Simulation summary

## hexagonal VSeTe (space group P-6m2, No. 187)
PBE+D3(BJ) results
D(E) averaged from about 0.2 eV below to about 0.2 eV above E_F: 0.664 states/eV per atom
near-E_F spin polarization: -29.01 %
maximum atom-resolved spin moment: 0.784 μB

## orthorhombic Al2InN3 (space group Immm, No. 71)
DFT (PBEsol) results
bulk modulus B_0: 225 GPa

## orthorhombic HfMo2Si6 (space group C222, No. 21)
DFT (r2SCAN) results
average volume per atom: 14.2 Å³ per atom

## Cu2Sc2S3Se (space group C2), at 1.5 GPa
DFT (PBEsol) results
longest center-to-vertex distance in the Sc coordination polyhedron: 2.551 Å
ΔV/V_0: -2.015 %

## orthorhombic GaAl7N8 (space group Cmmm, No. 65)
DFT (PBEsol) results
electron effective mass m*: 0.38 m_e

## orthorhombic Y3Co6Sb5 (space group Pmmn, No. 59)
DFT (PBE) results
average volume per atom: 18.6 Å³ per atom

## ZrS2, sheet, +1.5% uniaxial strain along a shortest lattice vector, other dimensions held
hybrid DFT (HSE06) results
calculated lowest direct band-gap energy E_dir: 2.446 eV

## rhombohedral Hf2CSi (space group R-3m, No. 166), -1% biaxial strain in the (0001) plane
DFT (PBE) results
remark: doubtful: the k-mesh, or the interpolation on it, may be too coarse
D(E) averaged from about 0.2 eV below to about 0.2 eV above E_F: 0.352 states/eV per atom
average band velocity magnitude at E_F: 5.781 10⁵ m/s

## tetragonal SrTiO3 (space group I4/mcm), -1.2% biaxial strain in the (001) plane
rigid-ion Morse (force field) results
remark: doubtful
average volume per atom: 11.9 Å³ per atom
lab value: unstrained SrTiO3 (I4/mcm): volume 11.84 Å³/atom (diffraction)

## InGaSSe, sheet, +3% biaxial strain in its plane
PBE+D3(BJ) results
remark: doubtful
valence band maximum below the vacuum level: 6.07 eV

## monoclinic Nb2MoVS8 (space group Pm, No. 6)
DFT (PBEsol) results
average volume per atom: 17.4 Å³ per atom

## gallium(III) nitride
GW (G₀W₀@PBE) results
calculated lowest direct band-gap energy E_dir: 2.905 eV
lab value: band gap 3.39 eV (2H, 300 K)

## monoclinic InVSe4 (space group P2_1/c, No. 14), spins ferromagnetic
DFT (PBE) results
net magnetic moment μ: 0.26 μB per atom

## BAl7N8 (space group Pm)
DFT (PBEsol) results
calculated lowest direct band-gap energy E_dir: 4.246 eV

## tetragonal Ba4Ni6WO16 (space group I-4m2, No. 119)
DFT (r2SCAN) results
net magnetic moment μ: 0.22 μB per atom

## NbV2MoSe6 (space group R3)
DFT (PBE) results
remark: doubtful
net magnetic moment μ: 0.21 μB per atom

## BiSbSe3, sheet
DFT (PBEsol) results
EA: 5.17 eV

## Ga2AlSb3 (space group Imm2), -2% uniaxial strain along [100]
DFT (PBE) results
calculated lowest direct band-gap energy E_dir: 0.493 eV

## rhombohedral PbGe2C (space group R3m, No. 160), -0.8% biaxial strain in the (11-20) plane
DFT (PBEsol) results
D(E) averaged from about 0.2 eV below to about 0.2 eV above E_F: 0.102 states/eV per atom
strain energy: 1.396 meV per atom
half-trace of the in-plane stress tensor (compression negative): -1.290 GPa

## trigonal selenium (space group P3_121, No. 152)
PET-MAD-S 1.6+D3(BJ) (machine-learned potential) results
remark: doubtful: it relaxed to a cell whose proportions differ from the given one's by over 8%
bulk modulus B_0: 13 GPa
lab value: bulk modulus 14.9 GPa (single crystal, high-pressure single-crystal X-ray diffraction)

## rhombohedral Al5N2PAs2 (space group R3m, No. 160)
DFT (PBE) results
bulk modulus B_0: 91 GPa

## CdMnCl4, atomically thin sheet, +3.6% biaxial strain in its plane
PW91 results
maximum atom-resolved spin moment: 4.681 μB
strain energy: 13.20 meV per atom
mean in-plane stress (σ_xx + σ_yy)/2 (negative in compression): 1.304 N/m

## rock salt silicon carbide (space group Fm-3m, No. 225)
DFT (r2SCAN) results
ν_VRH: 0.143
v_L (polycrystal): 12.05 km s⁻¹
polycrystalline shear wave velocity: 7.774 km s⁻¹
Debye temperature from elastic wave velocities: 1261 K
lab value: SiC (3C, F-43m): Debye temperature 1200 K; SiC (phase not stated): longitudinal speed of sound 12 km/s (ceramic, 298 K, hot-pressed), transverse speed of sound 7.43 km/s (ultrasonic); SiC (α, P63mc): Poisson's ratio 0.14

## Mg4I5Br3, sheet
DFT (PBE) results
valence band maximum below the vacuum level: 6.52 eV

## cubic perovskite cesium cadmium fluoride
GLLB-SC results
remark: doubtful
hole effective mass (harmonic mean over directions): 1.009 m_e

## 2H delafossite cuprous aluminate
revTPSS results
remark: doubtful: it includes the strain energy of another functional's geometry
energy relative to the P3m1 phase: -467.4 meV per atom

## monoclinic W2TiRuO8 (space group P2/m, No. 10)
DFT (PBEsol) results
calculated band gap E_g: 0.00 eV

## hawleyite (cadmium sulphide), at 1 GPa
hybrid DFT (HSE06) results
calculated lowest direct band-gap energy E_dir: 2.231 eV
lab value: CdS (cubic, F-43m) at ambient pressure: band gap 2.48 eV

## cubic MgCdSc4O8 (space group F-43m, No. 216)
MACE-MPA-0 (machine-learned potential) results
remark: without LO-TO splitting
top zone-centre optical mode: 606 cm⁻¹

## tetragonal La2TiFeO6 (space group P4/mmm, No. 123)
CHGNet 0.3.0 (machine-learned potential) results
remark: without LO-TO splitting
top zone-centre optical mode: 615 cm⁻¹

## monoclinic GaAl4Sb5 (space group Cm, No. 8), +2.4% biaxial strain in the (100) plane, other dimensions held
PET-OMat-S (machine-learned potential) results
strain energy: 11.71 meV per atom
half-trace of the in-plane stress tensor (compression negative): 2.468 GPa

## trigonal In3GaAl2P6 (space group P3m1, No. 156)
GFN1-xTB (tight binding) results
average volume per atom: 24.0 Å³ per atom